β-InSe [P6<sub>3</sub>/mmc], (0001) in-plane biaxial strain of -4.5% by PBE+D3 (remark: without LO-TO splitting) → highest zone-center phonon 240 cm⁻¹; vs experimental value: unstrained InSe (P63/mmc): highest zone-centre phonon 227 cm⁻¹ (micro-Raman at room temperature)
ordered MoS<sub>1.75</sub>Se<sub>0.25</sub> [Cm] by PBE+D3(BJ) → density 5.410 g/cm³, mean distance to the nearest neighbour 2.408 Å, lattice constant a 24.95 Å, lattice constant b 3.164 Å, lattice constant c 5.477 Å, β of the conventional cell 102.7 °
HgZn<sub>3</sub>Se<sub>2</sub>Te<sub>2</sub> [P3m1], (0001) in-plane biaxial strain of +1.5% by GGA-PBE → energy relative to the unstrained cell 2.634 meV/atom, mean in-plane stress, positive in tension 1.198 GPa
ordered W<sub>0.25</sub>Mo<sub>0.75</sub>S<sub>2</sub> [P-6m2], +0.75% [11-20] uniaxial strain by GFN1-xTB (tight binding) (remark: doubtful: it relaxed to a cell whose proportions differ from the given one's by over 8%) → volume 17.6 Å³ per atom
ordered CrSe<sub>0.5</sub>Te<sub>0.5</sub> [P4mm], in the unit cell of Mn<sub>2</sub>SeTe by rev-vdW-DF2 → density of states within about 0.2 eV of the Fermi level 0.787 states/eV per atom, mean Fermi velocity 2.212 10⁵ m/s, spin polarisation near the Fermi level 48.09 %, largest spin moment on one atom 0.356 μB
ferroelectric LiTaO3 [R3c] by HSE → calculated band gap 5.25 eV; vs experimental value: band gap 4.7 eV
Y3Sc4N7 [C2/m] by DFT-LDA (remark: doubtful: it includes the strain energy of another functional's geometry) → formation energy -2.40 eV per atom
CaAl<sub>2</sub>TiO<sub>6</sub> [P4/mmm] by GGA-PBEsol → formation energy -2.74 eV per atom
BaSrHf2O6 [Fm-3m] by GGA-PBEsol → formation energy -3.48 eV per atom
ordered Ga<sub>0.5</sub>Al<sub>0.5</sub>N [P3m1], +1% [1-100] uniaxial strain by GGA-PBEsol → calculated band gap 2.78 eV
MgI<sub>2</sub> [R-3m], +3% biaxial strain in (0001), no Poisson relaxation by PET-OMat-S+D3(BJ) (machine-learned potential) (remark: without LO-TO splitting) → highest zone-center phonon 249 cm⁻¹
WMo<sub>2</sub>S<sub>4</sub>Se<sub>2</sub> [Cm], -1.5% [010] uniaxial strain by PBE+D3(BJ) → lattice constant a 12.46 Å, lattice constant b 3.150 Å, lattice constant c 9.627 Å, density 6.805 g/cm³, mean distance to the nearest neighbour 2.423 Å, shortest distance from Mo to its first shell of neighbours 2.387 Å
BiCuSeO [P4/nmm] by vdW-DF → volume 19.0 Å³ per atom
BaNi2GeIn [I4mm] by GGA-PBE → density of states within about 0.2 eV of the Fermi level 0.569 states/eV per atom
InBN2 [P3m1] by HSE → calculated smallest direct gap 1.925 eV
Sn<sub>2</sub>S<sub>3</sub>O<sub>12</sub> [R-3] by DFT-LDA → electron effective mass 2.06 electron masses
NbW<sub>3</sub>S<sub>8</sub> [P6<sub>3</sub>/mmc] by DFT-LDA (remark: doubtful: it includes the strain energy of another functional's geometry) → energy relative to the Pmm2 order -5.324 meV/atom
MgMnF<sub>4</sub> [Cmmm] by PET-OMat-S (machine-learned potential) → bulk modulus 87 GPa
PbTi<sub>2</sub>SiO<sub>6</sub> [P4mm] by HSE → calculated band gap 1.01 eV
ordered Ga<sub>0.5</sub>Al<sub>1.5</sub>O<sub>3</sub> [R-3], ordered R-3 structure with 50% unlike-atom pairs by GGA-PBE → calculated band gap 4.57 eV; vs experimental value: Ga0.5Al1.5O3 (alloy, R-3c): band gap 7.88 eV (film, XPS energy-loss onset)
ordered AlTe<sub>0.5</sub>Se<sub>0.5</sub> [R3m] by DFT-LDA → hole mass (harmonic mean over directions) 0.306 m_e, shear modulus (Hill average) 16.79 GPa, Young's modulus (Hill average) 42.17 GPa, elastic constant C11 86.94 GPa, elastic constant C12 22.45 GPa
PdCoNi<sub>6</sub> [R-3m], at p = 5 GPa by GGA-PBEsol → calculated band gap 0.00 eV
CeC<sub>3</sub>O<sub>6</sub>H<sub>3</sub> [R3m] by GGA-PBEsol → spin polarisation near the Fermi level 91.84 %, largest spin moment on one atom 0.955 μB
Ta<sub>2</sub>Nb<sub>4</sub>AsP<sub>5</sub> [Cm], +2% [010] uniaxial strain by PET-MAD-S 1.6 (machine-learned potential) → volume 16.3 Å³ per atom